DFT results

- ordered Na0.5Li0.5TaO3 (space group No. 146): DFT-PBEsol lattice parameter a 5.345 Å, c 13.74 Å
- ordered Zr0.5Ti0.5O2 (100) surface (space group No. 51), 7.8-Å-thick slab: DFT-r2SCAN electron affinity 4.12 eV
- Y2AsPO8 (space group I-4m2): DFT-PBE electron band mass 0.66 m_e
- PtNi3 (001) surface (space group No. 15), 3.7-Å-thick slab: DFT (LDA) workfunction 5.32 eV
- Heusler MnRh2Sn (110) surface (space group No. 225), 8.8-Å-thick slab: DFT (LDA) (remark: doubtful: it includes the strain energy of another functional's geometry) surface energy γ 1.79 J/m2
- beta-brass (CuZn): DFT-PBE lattice parameter a 2.958 Å [expt.: a = 2.946 Å (CsCl type)]
- Li4SiGeO6 (space group Cm): DFT-r2SCAN hole effective mass (harmonic mean over directions) 2.589 m_e
- body-centered cubic K (111) surface, 10.6-Å-thick slab: MACE-MPA-0 (machine-learned potential) surface energy γ 0.08 J/m2 [expt.: K (Im-3m): mean surface energy = 0.12 J/m²]
- In2Te5 (space group No. 87): DFT-r2SCAN (remark: doubtful: it includes the strain energy of another functional's geometry) E_f -0.31 eV per atom [expt.: In2Te5 (phase not stated): formation enthalpy = -45.8 kcal/mol (298 K)]
- wurtzite BP (space group No. 186): HSE06@PBE calculated smallest direct gap 3.597 eV [expt.: BP (F-43m): smallest direct gap = 4.25 eV (film, photo- and electroreflectance)]
- Zr4CN3 (space group No. 123), (001) biaxial strain, ε_∥ = +2.4%: DFT-PBEsol density of states within about 0.4 eV of the Fermi energy 0.316 states/eV per atom
- InTe (space group No. 160): DFT-PBE calculated bandgap energy 0.27 eV [expt.: InTe (I4/mcm): band gap = 0.22 eV (polycrystal, optical absorption)]